DFT results

* Cu2NiCl6 [C2/m], (20-1) surface: r²SCAN+U surface energy σ 0.1 J/m2
* Cu₂VO₃ [P1̄, triclinic]: r²SCAN+U volume 11 Å^3/atom
* Ga5As4P [R3m]: r²SCAN+rVV10 volume 22 Å^3/atom
* Mg₃Zn₂O₄ [R3̄m, rhombohedral], spin-unpolarized: r²SCAN E_f -2.2 eV/atom
* K₂BaBi₃MnFe₅O₁₅ [P1̄, triclinic]: r²SCAN bulk modulus B 72 GPa
* Li₃Mo₄O₅N₃ [Cm, monoclinic]: r²SCANh volume 10 Å^3/atom
* MgPtP₂ [P3̄m1, trigonal]: r²SCAN+rVV10 E_f -0.6 eV/atom
* V₃In [Cmcm, orthorhombic]: r²SCAN volume 16 Å^3/atom
* ferric phosphate(110) surface [C222₁, orthorhombic]: r²SCAN+U ionisation energy 8.6 eV
* Fe3NiGe4 [R3], (01-12) surface: r²SCAN surface energy σ 1.0 J/m2
* Rb₄K₂Zr₂Se₂BrClF₈ [P4mm, tetragonal]: diffusion Monte Carlo on cohesion (with LDA's fixed nodes, against r²SCAN) diffusion Monte Carlo correction to the cohesive energy 0.05 eV/atom
* CuMn₂Cr₂VS₈ [Imm2, orthorhombic]: r²SCAN magnetic moment per atom 1.1 Bohr magnetons per atom
* CoPt₃ [P6₃/mmc, hexagonal]: r²SCAN E_f -0.1 eV/atom
* LiScSi [F4̄3m, cubic]: diffusion Monte Carlo on cohesion (with LDA's fixed nodes, against r²SCAN) diffusion Monte Carlo correction to the cohesive energy -0.21 eV/atom
* TiVMnC [I4mm, tetragonal]: r²SCAN largest local moment 2.03 μB, magnetisation μ0M 0.08 T, abs(P(EF)) 6 %
* BaMnTaN3 [P21]: r²SCAN theoretical density 7.02 g/cm3, energy above the convex hull of competing phases -8 meV per atom, cohesive energy of the solid 5.72 eV/atom
* Ti2Fe3P [P63/mmc]: r²SCAN E_f -0.5 eV/atom
* B4AsP3 [P-43m]: r²SCAN+rVV10 rigidity modulus 164 GPa, modulus of elasticity 369 GPa
* TiInC [P4/nmm, tetragonal]: r²SCAN E_f -0.6 eV/atom
* Nb₄VN₆ [P6̄c2, hexagonal], double counting: fixed, bands: pbesol, kelvin: 600: PBEsol+DMFT at 600 K with a fixed double counting, paramagnetic Eg (DMFT, paramagnetic) 0.0 eV, DMFT quasiparticle mass enhancement m*/mb 1.94, Sommerfeld constant per formula unit calculated within DMFT 33.5 mJ/(mol K²), maximum persistent local magnetic moment along one axis in the paramagnetic state (DMFT) 1.00 μB, maximum instantaneous local moment along a single axis (DMFT) 1.89 μB
* WRh [Pmma]: r²SCAN volume 15 Å^3/atom
* Sr₄TaP [P2₁/m, monoclinic]: r²SCAN E_f -0.5 eV/atom
* LaFeN₂ [P3₁21, trigonal]: r²SCAN volume 15 Å^3/atom
* fcc copper: r²SCAN volume 11 Å^3/atom; vs experimental value: volume = 11.81 Å³/atom (diffraction)
* AlBO3 [Cc]: r²SCAN E_f -2.9 eV/atom
* ScC3N5 [P21/c]: r²SCAN+rVV10 theoretical density 2.93 g/cm3, energy above the convex hull of competing phases 42 meV per atom, cohesive energy of the solid 6.22 eV/atom
* MgBeO₂ [P3m1, trigonal]: r²SCAN theoretical density 3.20 g/cm3, cohesive energy of the solid 5.56 eV/atom
* TaFe₅C [P4/mmm, tetragonal]: r²SCAN bulk modulus B 199 GPa
* CrNiSi₂ [P2₁/m, monoclinic]: r²SCAN E_f -0.2 eV/atom
* Zr₆CoIn₂ [P6̄2m, hexagonal]: r²SCAN bulk modulus B 105 GPa
* CuAuSe [Cmcm, orthorhombic]: r²SCAN+rVV10 E_f 0.0 eV/atom
* Ga₂SiS₅ [Imm2, orthorhombic]: r²SCAN+rVV10 theoretical density 3.23 g/cm3, energy above the convex hull of competing phases 25 meV per atom, cohesive energy of the solid 4.05 eV/atom